Calculated properties

Formula  Space group  System  observed  Method  Remark  Calculated energy gap [eV]
As₂SSe₂  Immm, No. 71  -  As2SSe2 (amorphous): optical gap 1.94 eV  r2SCAN meta-GGA  -  0.00
AuTi₃N₂  P6₃/mmc, No. 194  -  -  DFT-LDA  -  0.00
RhAuS₂  R-3m, No. 166  -  -  MGGAC  -  1.37
LiRbS  P4/nmm, No. 129  -  -  r2SCAN meta-GGA  -  3.47
dinickel silicide  Fm-3m, No. 225  on the lattice of Ir2Si  unstrained Ni2Si (Pnma): band gap 0 eV (metallic, no gap)  r2SCAN meta-GGA  -  0.00
Ba2SrCaTa2O9  P-3m1  -  -  HSE06 hybrid DFT  -  4.79
AgHg2BSe2S2  Pmn21  -  -  B3PW91  -  1.54
Al₃ScN₄  Amm2, No. 38  at 10 GPa  -  HSE06 hybrid DFT  -  4.11
Sr3Ti2SnO9  P-3m1  -3.6% uniaxial strain along [11-20], other dimensions held  -  DD-RSH-CAM  -  5.57
ferrous oxide  Cmc2₁, No. 36  on the lattice of MnO  -  HSE12s  doubtful: it relaxed to a cell whose proportions differ from the given one's by over 8%  1.72
Ge₃S₂SeTe₃  R3, No. 146  -  -  HSE06 hybrid DFT  -  0.00
AlTaCd₂B₈  P6/mmm, No. 191  -  -  HSE06 hybrid DFT  -  0.00
AlHfB₄  P6/mmm, No. 191  1 + 1 superlattice  -  HSE06 hybrid DFT  -  0.00
In2Si2O7  C2/m  -  -  DD-RSH-CAM  -  6.80
Ca2PtSe  R-3m  -  -  DD-RSH-CAM  -  1.53
pyrite-type GeN2  Pa-3  at 10 GPa  -  HSE06 hybrid DFT  -  4.25
LaIr2Zn2  I4/mmm  -  -  HSE06 hybrid DFT  -  0.00
Sn₄MgSe₅  C2/m, No. 12  -  -  r2SCAN meta-GGA  -  0.18
Mo₄Nb  R-3m, No. 166  -  -  DFT-LDA  -  0.00
AgH₃NBr  P2₁/m, No. 11  -  -  HSE06 hybrid DFT  -  3.62
Pb₃SiO₈  R-3, No. 148  -  -  r2SCAN meta-GGA  doubtful: the gap is so narrow that the bands may be crossed or inverted  0.14
GeSe  Pmmn  -  GeSe (Pnma): band gap 1.08 eV (powder, optical reflectance)  rVV10  -  0.30
SnPt₄  I4/m, No. 87  -  -  HSE06 hybrid DFT  -  0.00
Cd₂ICl₃  Cm, No. 8  -  -  HSE06 hybrid DFT  -  3.36
Ga₃AlSr₄O₁₀  Fmm2, No. 42  on the lattice of Ca4AlGa3O10  -  DD-RSH-CAM  -  6.18
IrTiSc  P-62m, No. 189  -  -  HSE03  -  0.00
PbSnCaTe₃  Imm2, No. 44  -  -  HSE06 hybrid DFT  -  1.29
Al₂MgGeN₄  I-42m, No. 121  -  -  WC  -  3.35
PtNi₅B₆  Cm, No. 8  -  -  MS0  -  0.00
tetragonal lead titanium oxide  -  -  -  N12-SX  -  3.25
tricobalt nitride  P6₃22, No. 182  -2.25% biaxial strain in the (11-20) plane, other dimensions held  -  HISS  doubtful: the cell isn't fully relaxed  0.00
RhNb  P2/m, No. 10  at 12 GPa  RhNb (L1_0, P4/mmm) at ambient pressure: band gap 0 eV (a metal, no gap)  HSE06 hybrid DFT  -  0.00